{"formula": "MnBiSbTe4", "sg": "R3m", "case": "2D sheet, 2-layer", "xc": "HSE03", "calculated VBM–CBM gap [eV]": 0.64}
{"formula": "(001) rock-salt CsI surface", "case": "film thickness 15.3 Å", "xc": "r2SCAN", "calculated minimum direct band gap [eV]": 4.615, "measured": "bulk CsI (Pm-3m): band gap 6.2 eV"}
{"formula": "TiNiSi4", "sg": "R-3m", "xc": "PBEsol", "unit cell dimension a [Å]": 3.642, "c-axis length [Å]": 22.65, "density ρ [g cm⁻³]": 4.193, "mean NN distance [Å]": 2.353, "minimum nearest-neighbour distance [Å]": 2.284}
{"formula": "W3Ti2SiC6", "sg": "P-62m", "xc": "PBEsol", "remark": "doubtful: the cell and its end members may not have kept one structure", "alloy formation enthalpy from the P3m1 parent compounds WSiC2 and WTiC2 [meV per atom]": 35.66}
{"formula": "karrooite (MgTi2O5)", "case": "(001) surface, film thickness 10.1 Å", "xc": "LDA", "E_vac − E_VBM [eV]": 6.49}
{"formula": "NiCuAl3", "sg": "P3m1", "xc": "SevenNet-l3i5 (machine-learned potential)", "bulk modulus [GPa]": 126}
{"formula": "ScYN2", "sg": "P3m1", "case": "Cd substituting for Sc (site 2 of 3), 1 in 9", "xc": "PBE", "remark": "doubtful", "total spin moment ms of the cell [μB]": 0.278, "maximum local spin moment [μB]": 0.019}
{"formula": "L10 AgSbTe2", "xc": "r2SCAN", "atomic volume [Å³/atom]": 28.2, "measured": "volume 27.91 Å³/atom (293 K, diffraction)"}
{"formula": "TiCd", "sg": "P4/nmm", "case": "(100) surface, 8.6 Å film", "xc": "PW91", "electron work function [eV]": 3.84}
{"formula": "In3Ga2N5", "sg": "Cm", "xc": "HSE06@PBE", "calculated largest gap near EF [eV]": 1.123, "calculated HOMO-LUMO energy gap ΔEHL [eV]": 1.123}
{"formula": "(100) AlSb surface", "sg": "I-4m2", "case": "film thickness 21.7 Å", "xc": "rev-vdW-DF2", "DOS near EF (about ±0.2 eV) [states/eV per atom]": 0.345}
{"formula": "Mg3ZnGe4O12", "sg": "C2", "xc": "rigid-ion Morse (force field)", "bulk modulus [GPa]": 62}